Computed values

When the (001) facet of CuAl₄ in I4/m, tetragonal (slab thickness = 7.9 Å) is calculated with EAM (force field), the surface energy is 1.08 J/m2.
We ran PBEsol on zinc-blende GaP in F-43m and found that its highest zone-centre vibration of the computed cell is 364.9 cm⁻¹.
When Cuᵢ⁰ in calcium difluoride (CaF₂) in I4/mmm, tetragonal (biaxial ε∥ = +1% on (001), 24 atoms/cell) is calculated with PBE, the largest shift of a host atom is 0.097 Å.
When the (110) facet of B2 CoFe (slab thickness = 8.0 Å) is calculated with MEAM (force field), the surface energy is 2.46 J/m2.
We ran PBEsol on GeC₃ in P4̄m2, tetragonal and found that its volume is 8.5 Å³/atom.
We ran HSE06 on LiNbO3-type lithium metatantalate and found that its theoretical band gap is 5.18 eV. In experiments on it, the band gap is 4.7 eV.
We ran PBEsol on Hf2N2S in P63/mmc and found that its lattice constant a is 3.557 Å, its lattice constant c is 12.63 Å, its density is 10.01 g/cm³, its mean distance to the nearest neighbour is 2.234 Å and its shortest distance between two atoms is 2.099 Å.
When boron subarsenide (B₆As) is calculated with PBEsol, the energy of formation is -0.17 eV/atom.
When HfSSe in C2/m, monoclinic is calculated with HSE06@PBE, the theoretical smallest direct gap is 1.231 eV.
We ran PBE on the (010) facet of tungsten diphosphide (WP₂) in Cmc2₁, orthorhombic (slab thickness = 11.1 Å) and found that its work function is 4.98 eV.
We ran PW91 on the (100) facet of rutile (titanium(IV) oxide) (slab thickness = 6.9 Å) and found that its electron affinity is 5.73 eV. Experiment gives TiO2 (rutile, P42/mnm) an electron affinity of 4 eV (single crystal, derived from Au barrier height, assuming effective mass 9 m0, Au Schottky barrier).
When bismuth scandium oxide (BiScO₃) in R3c, rhombohedral is calculated with PBE, the lattice constant a is 5.780 Å and the lattice constant c is 14.62 Å.
We ran PBE on an isolated sheet of MoSeTe (remark: doubtful) and found that its ionization energy is 5.14 eV.
We ran rev-vdW-DF2 on an isolated sheet of Ge₂NI in Pmn2₁, orthorhombic (number of layers: 2) and found that its theoretical band gap is 0.84 eV.
When Sbᵢ⁰ in Bi₅SbSeTe₅ in P3m1, trigonal (36-site supercell, all Δμ = 0 relative to the elemental phases) is calculated with PBE+D3(BJ), the defect formation energy is 2.15 eV.
When F_N (next to 6 W) in TaW₂N₃ in P6̄m2, hexagonal (1/12 substitution) is calculated with rVV10, the density of states within about 0.4 eV of the Fermi level is 0.377 states/eV per atom.
We ran vdW-DF2 on the (112̄0) facet of ordered AlP₀.₄As₀.₆ in R3m, rhombohedral (slab thickness = 6.0 Å) (remark: doubtful: it includes the strain energy of another functional's geometry) and found that its surface energy is 0.90 J/m2.
When Fe substituting for Ru in Ru in Fm-3m (1 in 27) is calculated with PBEsol, the lattice constant a is 3.759 Å, the mean distance from the doped site to its 12 nearest neighbours is 2.651 Å and the change in volume per atom is -0.580 %.
We ran PBEsol on the (101̄0) facet of dihafnium sulfide (Hf₂S) in P6₃/mmc, hexagonal (slab thickness = 5.8 Å) and found that its work function is 4.01 eV.
When Li substituting for Cd in CdSiO3 in R32 (1 in 8) is calculated with PBE, the lattice constant a is 5.242 Å, the lattice constant c is 13.05 Å, the mean distance from the doped site to its 3 nearest neighbours is 1.900 Å and the change in volume per atom is -1.888 %.
When the (110) surface of L10 MnGa in P4/mmm (5.6 Å film) is calculated with PW91 (remark: doubtful: it includes the strain energy of another functional's geometry), the surface energy is 1.33 J/m2.
We ran PBE on Zn₂InAl₃O₈ in Cm, monoclinic and found that its mean electron mass is 0.28 m_e.
We ran PBEsol on cuprous tetrachloroaluminate (CuAlCl₄) in P4̄2c, tetragonal and found that its theoretical widest gap near the Fermi level is 2.600 eV and its theoretical gap between filled and empty levels is 2.600 eV. Measurements on CuAlCl4 (P-42c) find an optical gap of 4.3 eV (powder, diffuse reflectance edge).
When the (101̄1) facet of rhombohedral elemental antimony in R3̄m, rhombohedral (slab thickness = 3.6 Å) is calculated with PET-OMAD-S (machine-learned potential), the surface energy is 0.26 J/m2.
When Cd2HgZn3Se3Te3 in P31m is calculated with Stillinger-Weber (force field), the shear modulus (Hill average) is 22.61 GPa, the Young's modulus (Hill average) is 59.73 GPa, the highest zone-centre vibration of the computed cell is 302.9 cm⁻¹, the energy of mixing from HgZnSeTe and CdZnSeTe in the P3m1 structure is 0.151 meV/atom, the Poisson's ratio (Hill average) is 0.321 and the longitudinal speed of sound in a polycrystal is 3.725 km/s.
When the (010) facet of ferroelectric orthorhombic hafnium(IV) oxide (slab thickness = 10.1 Å) is calculated with PBE, the surface energy is 1.78 J/m2.
We ran PET-OMat-S (machine-learned potential) on the (100) facet of Ni₂GaSb in Pmn2₁, orthorhombic (slab thickness = 3.7 Å) and found that its surface energy is 0.91 J/m2.
We ran PBEsol on Cl_I in double perovskite Ba₂AgO₆I (1/4 substitution) and found that its substitution energy is 5.45 eV.
We ran HSE06@PBE on the (112̄0) facet of ordered Ga₀.₅Al₀.₅P in P3m1, trigonal (slab thickness = 3.9 Å) and found that its electron affinity is 3.48 eV.
When AuTlI4 in P21/c is calculated with HSEsol, the theoretical band gap is 0.70 eV.
When Cu₂CdSiSe₄ in I4̄, tetragonal is calculated with PBEsol, the lattice constant a is 5.608 Å and the lattice constant c is 11.24 Å.
We ran PBEsol on a (0001) film of Bi (about 8 Å thick, with In for the outermost Bi) and found that its work function is 3.94 eV.